Computed values

HSEsol predicts that a (0 1 0)-oriented ordered In0.75Ga0.25N surface (Cm) (thickness t = 8.6 Å) has a calculated electronic band gap of 1.48 eV.

r²SCAN+D3(BJ)-ATM predicts that a two-dimensional (2D) nanosheet of 3R-MoS2 (1-layer) has a hole conductivity effective mass (directional harmonic mean) of 2.826 m_0.

HSE06 gives a neutral Ge vacancy (site 2 of 2) in GeSi2N4 (Pm) (42-atom cell) a calculated widest DOS gap near the Fermi level EF of 2.743 eV, a calculated E_gap (HOMO-LUMO) of 1.124 eV, a total spin moment ms of the cell of 4 μ_B and a maximum spin magnetic moment on a single atom of 0.627 μ_B.

PBE gives a (11-20)-oriented ordered Hg0.5Mg0.5Se0.5Te0.5 surface (R3m) (thickness t = 13.5 Å) an electron affinity of 4.26 eV.

LAK predicts that a (1 0 0)-oriented GaAl2PAs2 surface (Imm2) (thickness t = 8.0 Å) has an ionization potential of 5.74 eV.

LDA predicts that a (1 0 1)-oriented Co2B surface (I4/mcm) (thickness t = 7.9 Å) has an electronic DOS in a window of about ±0.2 eV centered on the Fermi energy of 1.244 states/eV per atom, a DOS spin polarization near EF of -57.92 % and a maximum spin magnetic moment on a single atom of 1.069 μ_B.

optB88-vdW gives Ca2N (R-3m) an electronic DOS in a window of about ±0.4 eV centered on the Fermi energy of 0.310 states/eV per atom.

Experiment gives PbS (Fm-3m) an ionisation energy of 5 eV (photoemission threshold). PBE predicts that a (0 0 1)-oriented rock salt PbS surface (thickness t = 15.0 Å) has an ionization potential of 4.40 eV.

PBEsol predicts that a film, in (101) orientation, of Th2Ag (thickness ~9 Å, Au replacing the outermost Ag atoms) has an electronic DOS in a window of about ±0.2 eV centered on the Fermi energy of 1.341 states/eV per atom.

Experiment gives bulk Mg3P2 (Ia-3) a band gap of 1.6 eV (approximate value). PBE0@PBE gives a (11-20)-oriented Mg3P2 surface (P-3m1) (thickness t = 6.2 Å) a calculated electronic band gap of 1.99 eV.

r²SCAN+rVV10 predicts that a (10-10)-oriented FePd surface (P63/mmc) (thickness t = 9.3 Å) has an E_vac − EF of 4.77 eV.

PET-OMat-S (machine-learned potential) gives AgCuBr2 (R3m) a volume per atom of 26.8 A^3/atom.

SevenNet-0 (machine-learned potential) predicts that Hf2Ti2VN5 (I4mm) has a ΔEf of -1.61 eV atom⁻¹.

MACE-MPA-0+D3(BJ) (machine-learned potential) gives the neutral point defect V_I in Mg2AsI (P3m1) (36-atom simulation cell, with respect to the elemental phases) a defect formation enthalpy ΔHf of 3.17 eV.

PBEsol gives a (1 0 0)-oriented ordered Ge0.5SiSn0.5C surface (Imm2) (thickness t = 4.7 Å) a surface energy per unit area of 1.76 J/m².

PET-OMAD-S (machine-learned potential) predicts that TiAgAl2 (P4/mmm) (remark: without LO-TO splitting) has a highest-frequency Γ mode without LO–TO splitting of 287 cm⁻¹.

PET-OMat-S (machine-learned potential) gives As substituting for Ge (site 2 of 6) in PbSi5Ge6 (P3m1) (1 in 18) a substitution energy of 0.27 eV.

PBEsol gives a film, in (100) orientation, of NaGa4 (ca. 8 Å thick) a length of lattice vector a of 4.212 angstrom, a b-axis length of 11.22 angstrom, a mean nearest-neighbour (NN) spacing of 2.690 angstrom and a thickness d from the bottommost to the topmost atom of 6.660 angstrom.

PBE gives the neutral point defect O_i in RuRh (R-3m) (32-atom supercell) an electronic DOS in a window of about ±0.4 eV centered on the Fermi energy of 1.160 states/eV per atom.

PBE+D3(BJ) gives ordered In0.25Ga0.75Sb (Pmm2) (remark: doubtful: it includes the strain energy of another functional's geometry) a ΔEf of -0.08 eV atom⁻¹.

rSCAN predicts that KScHfSnO6 (Pm) (remark: doubtful: it includes the strain energy of another functional's geometry) has a mixing energy relative to KScSn2O6 and KScHf2O6 in the Pmm2 structure of -3.050 meV/atom.

PBEsol predicts that the neutral point defect V_Sc in YSc3B8 (P6/mmm) (24-atom simulation cell, with respect to the elemental phases) has a defect formation enthalpy ΔHf of 5.56 eV.

LDA predicts that AsSbSe3 (Pnma) has a calculated widest DOS gap near the Fermi level EF of 0.285 eV and a calculated E_gap (HOMO-LUMO) of 0.285 eV.

MACE-MPA-0 (machine-learned potential) predicts that NiHg2CdPb2 (R-3m) has an elastic modulus C44 of 12.06 GPa.

PBE gives a (1 0 0)-oriented Zr2O2STe surface (P21) (thickness t = 17.4 Å) a calculated electronic band gap of 1.06 eV.

r²SCAN+D4 gives a (10-10)-oriented Na2ThF6 surface (P-62m) (thickness t = 5.2 Å) (remark: doubtful: it includes the strain energy of another functional's geometry) a surface energy per unit area of 0.42 J/m².

PBE gives a (0 0 1)-oriented WTiO4 surface (P2/c) (thickness t = 4.9 Å) an electron affinity of 4.36 eV.

SevenNet-0 (machine-learned potential) gives the neutral point defect H_i in ordered AlAs0.5Sb0.5 (P-4m2) (32-atom simulation cell, with respect to the elemental phases) a defect formation enthalpy ΔHf of 0.63 eV.

PBEsol gives a (0 1 0)-oriented ordered Hf0.5Ti0.5Si surface (P21/m) (thickness t = 5.6 Å) an electronic DOS in a window of about ±0.2 eV centered on the Fermi energy of 0.522 states/eV per atom.

PBEsol predicts that rock salt SnS has a highest zone-center phonon frequency of the computed cell of 109.7 cm⁻¹.

Experimentally, YPO4 (I41/amd) has an optical gap of 8.55 eV (powder, 7 K, exciton peak in VUV luminescence excitation spectrum). PBE0 predicts that xenotime YPO4 has a calculated electronic band gap of 8.60 eV.

PBE gives ordered Na0.5Li0.5Ta0.5Nb0.5O3 (R3) an electron band mass of 1.40 m_0.